We ran r2SCAN+D3(BJ) on Mo<sub>Ga</sub> (site 2 of 2) in γ-GaSe (R3m) (sublattice concentration 1/14) and found that its lattice constant a is 3.780 Å, its lattice constant c is 23.92 Å, its mean distance from the doped site to its 4 nearest neighbours is 2.506 Å and its change in volume per atom is 0.524 %. We ran DFT-r2SCAN on Sc<sub>Mo</sub> (6-fold site) in Mo<sub>3</sub>B<sub>2</sub> (P4/mbm) (sublattice concentration 1/18) and found that its lattice constant a is 6.013 Å, its lattice constant c is 3.170 Å, its mean distance from the doped site to its 6 nearest neighbours is 2.425 Å and its change in volume per atom is 0.861 %. When Pd<sub>9</sub>NiSn<sub>2</sub> (P4/mmm) is calculated with DFT-PBEsol (remark: not the ground state; doubtful), the lattice constant a is 3.953 Å and the lattice constant c is 11.52 Å. When WAlO<sub>4</sub> (Pmmm) is calculated with DFT-r2SCAN, the lattice constant a is 2.893 Å, the lattice constant b is 6.469 Å, the lattice constant c is 6.565 Å, the density is 7.429 g/cm³, the mean distance to the nearest neighbour is 1.921 Å and the mean distance from Al to its 6 nearest neighbours is 1.957 Å. In experiments on WAlO4 (C2/m), the density is 7.69 g/cm³ (single crystal). We ran DFT-r2SCAN on Ag<sub>Ru</sub> in MgRu<sub>2</sub>Ge<sub>2</sub> (I4/mmm) (sublattice concentration 1/10) and found that its lattice constant a is 4.200 Å, its lattice constant c is 9.723 Å, its mean distance from the doped site to its 4 nearest neighbours is 2.564 Å and its change in volume per atom is 1.231 %. We ran DFT-r2SCAN on Ag<sub>Rh</sub> (next to 1 Co and 6 La) in La<sub>6</sub>Rh<sub>2</sub>CoPt (R3) (sublattice concentration 1/8) and found that its lattice constant a is 7.166 Å, its lattice constant c is 19.91 Å, its mean distance from the doped site to its 7 nearest neighbours is 3.102 Å and its change in volume per atom is 0.842 %. We ran DFT-r2SCAN on SrPb3S4 (Cmmm) and found that its lattice constant a is 8.486 Å, its lattice constant b is 11.99 Å and its lattice constant c is 4.239 Å. We ran DFT-r2SCAN on P<sub>N</sub> in Zr<sub>5</sub>Al<sub>3</sub>N (P6<sub>3</sub>/mcm) (sublattice concentration 1/4) and found that its lattice constant a is 8.230 Å, its lattice constant c is 5.794 Å, its mean distance from the doped site to its 6 nearest neighbours is 2.542 Å and its change in volume per atom is 2.765 %. When Ta<sub>Ni</sub> in β-NiMn (sublattice concentration 1/16) is calculated with DFT-r2SCAN, the lattice constant a is 2.934 Å, the mean distance from the doped site to its 8 nearest neighbours is 2.591 Å and the change in volume per atom is 1.556 %. When Ti<sub>2</sub>GaC (R-3m) is calculated with DFT-r2SCAN, the lattice constant a is 3.068 Å, the lattice constant c is 20.01 Å, the density is 5.421 g/cm³, the mean distance to the nearest neighbour is 2.286 Å and the shortest distance between two atoms is 2.109 Å. We ran DFT-r2SCAN on Pb substituting for Nb (12-fold site) in Nb5Te4 (I4/m) (1 in 15) and found that its lattice constant a is 10.47 Å, its lattice constant c is 3.775 Å, its mean distance from the doped site to its 12 nearest neighbours is 3.010 Å and its change in volume per atom is 3.931 %. When As<sub>Ge</sub> (site 2 of 3) in SnGe<sub>6</sub>Si (I-4) (sublattice concentration 1/24) is calculated with DFT-r2SCAN, the lattice constant a is 5.791 Å, the lattice constant c is 11.46 Å, the mean distance from the doped site to its 4 nearest neighbours is 2.546 Å and the change in volume per atom is 1.036 %. When Sb<sub>2</sub>InS<sub>4</sub>Cl (P-1) is calculated with DFT-PBEsol, the lattice constant a is 3.833 Å, the lattice constant c is 8.196 Å and the mean distance from S to its 3 nearest neighbours is 2.617 Å. We ran DFT-r2SCAN on Ag<sub>Pt</sub> (12-fold site) in Sc<sub>2</sub>Pt<sub>3</sub>CuSi<sub>4</sub> (P-4m2) (sublattice concentration 1/12) and found that its lattice constant a is 3.897 Å, its lattice constant c is 10.50 Å, its mean distance from the doped site to its 12 nearest neighbours is 2.787 Å and its change in volume per atom is 0.440 %. When Ti<sub>4</sub>Ga<sub>5</sub>Sn (P4/m) is calculated with DFT-r2SCAN, the lattice constant a is 6.358 Å and the lattice constant c is 4.012 Å. When Au<sub>Ag</sub> in SrAg<sub>2</sub>Al<sub>3</sub> (P6/mmm) (sublattice concentration 1/12) is calculated with DFT-r2SCAN, the lattice constant a is 5.629 Å, the lattice constant c is 4.405 Å, the mean distance from the doped site to its 6 nearest neighbours is 2.716 Å and the change in volume per atom is -0.171 %. We ran DFT-PBEsol on Te<sub>Cl</sub> in rock-salt AgCl (Fm-3m) (dopant: Te, 12.5%) and found that its lattice constant a is 5.503 Å, its mean distance from the doped site to its 6 nearest neighbours is 2.763 Å and its change in volume per atom is 3.077 %. When Ba3InS4Cl (I4/mcm) is calculated with DFT-HSE06, the lattice constant a is 8.406 Å and the lattice constant c is 14.46 Å. Experimentally, it has a = 8.361, c = 14.381 Å (296 K, diffraction). When Al<sub>In</sub> (site 4 of 4) in In<sub>6</sub>P<sub>5</sub>As (Pmm2) (sublattice concentration 1/12) is calculated with DFT-r2SCAN, the lattice constant a is 4.177 Å, the lattice constant b is 12.52 Å, the lattice constant c is 5.897 Å, the mean distance from the doped site to its 4 nearest neighbours is 2.431 Å and the change in volume per atom is -1.877 %. When Sr<sub>Ca</sub> in CaLaPd<sub>5</sub>P<sub>2</sub> (P4/mmm) (sublattice concentration 1/4) is calculated with DFT-r2SCAN, the lattice constant a is 4.240 Å, the lattice constant c is 8.760 Å, the mean distance from the doped site to its 12 nearest neighbours is 3.008 Å and the change in volume per atom is 1.022 %. We ran DFT-r2SCAN on Mn3Ge2 (R-3m) and found that its lattice constant a is 5.174 Å, its lattice constant c is 19.18 Å, its density is 6.948 g/cm³, its mean distance to the nearest neighbour is 2.511 Å and its mean distance from Ge to its 6 nearest neighbours is 2.554 Å. We ran DFT-r2SCAN on Ba<sub>5</sub>Ag<sub>3</sub> (P6<sub>3</sub>/mcm) and found that its lattice constant a is 10.01 Å and its lattice constant c is 7.564 Å. We ran DFT-r2SCAN on Au substituting for Pd (4-fold site) in Y2Pd3AgAl4 (C222) (1 in 9) and found that its lattice constant a is 5.933 Å, its lattice constant b is 5.971 Å, its lattice constant c is 10.62 Å, its mean distance from the doped site to its 4 nearest neighbours is 2.614 Å and its change in volume per atom is 0.533 %. We ran rev-vdW-DF2 on SnPtS<sub>3</sub>Te (P3m1) and found that its lattice constant a is 3.667 Å and its lattice constant c is 11.75 Å. We ran DFT-r2SCAN on TaNbMoP<sub>3</sub> (P3m1) and found that its lattice constant a is 3.298 Å and its lattice constant c is 9.801 Å. When YRhAu<sub>2</sub> (I4/mmm) is calculated with DFT-r2SCAN, the lattice constant a is 4.010 Å and the lattice constant c is 9.041 Å. When Hf3PdNi2Al3 (P-62m) is calculated with DFT-r2SCAN, the lattice constant a is 6.941 Å, the lattice constant c is 3.474 Å, the density is 9.626 g/cm³, the mean distance to the nearest neighbour is 2.603 Å and the shortest distance between two atoms is 2.521 Å. We ran r2SCAN+D3(BJ) on Al<sub>Ga</sub> in InGaSe<sub>3</sub> (C2/m) (sublattice concentration 1/6) and found that its lattice constant a is 13.23 Å, its lattice constant b is 3.845 Å, its lattice constant c is 10.48 Å, its mean distance from the doped site to its 4 nearest neighbours is 2.399 Å and its change in volume per atom is 0.038 %. We ran DFT-r2SCAN on ZrTiPt<sub>2</sub>Si<sub>2</sub> (R3m) and found that its lattice constant a is 4.228 Å and its lattice constant c is 20.84 Å. When WOBr<sub>2</sub>I<sub>2</sub> (C2/m) is calculated with r2SCAN+rVV10, the lattice constant a is 13.22 Å, the lattice constant b is 3.773 Å, the lattice constant c is 9.172 Å and the β of the conventional cell is 132.1 °. When Te<sub>S</sub> (5-fold site) in Na<sub>2</sub>GeS<sub>3</sub> (P2<sub>1</sub>/c) (sublattice concentration 1/12) is calculated with DFT-HSE06, the lattice constant a is 7.052 Å, the lattice constant b is 15.67 Å, the lattice constant c is 5.872 Å, the mean distance from the doped site to its nearest neighbour is 2.515 Å and the change in volume per atom is 3.805 %. We ran DFT-PBEsol on MnFeAl (I4mm) and found that its lattice constant a is 2.654 Å, its lattice constant c is 9.490 Å, its density is 6.845 g/cm³, its mean distance to the nearest neighbour is 2.391 Å and its shortest distance between two atoms is 2.341 Å.